Y3RhAl5 [R3m] was studied in DFT (r2SCAN), where its total magnetic moment per atom equals 0.00 μB per atom. Within DFT (r2SCAN), AlMo₄VB₂ [I4/mcm, no. 140] is found to have a crystal density of 8.02 g/cm^3, a decomposition energy ΔEd (compound minus competing phases) of 66 meV per atom, an E_coh of 5.83 eV atom⁻¹ and a DOS at the Fermi level of 0.44 per eV per atom. Within r2SCAN+U, Li3Co2RuO6 [C2/m] is found to have a bipolar splitting of 0.00 eV. HgAs₂ [C2/m, no. 12] was studied in r2SCAN+rVV10, where its crystal density equals 7.99 g/cm^3, its E_coh equals 2.28 eV atom⁻¹ and its DOS at the Fermi level equals 0.169 per eV per atom. Sn₂Ga₂SrK [P6₃/mmc, no. 194] was studied in DFT (r2SCAN), where its ΔHf equals -0.47 eV atom⁻¹. NaK₃S₂ [P4₂/mcm, no. 132] was studied in HSEsol, where its total magnetic moment per atom equals 0.00 μB per atom. lithium magnesium germanate [Pmn2₁, no. 31] was studied in r2SCANh, where its calculated band-gap energy equals 5.70 eV. In experiments on it, the band gap is 5.47 eV (orthorhombic Pmn2_1, powder, 300 K, diffuse reflectance spectroscopy). OsWNbTa [Pnma, no. 62] was studied in DFT (PBE), where its total magnetic moment per atom equals 0.00 μB per atom.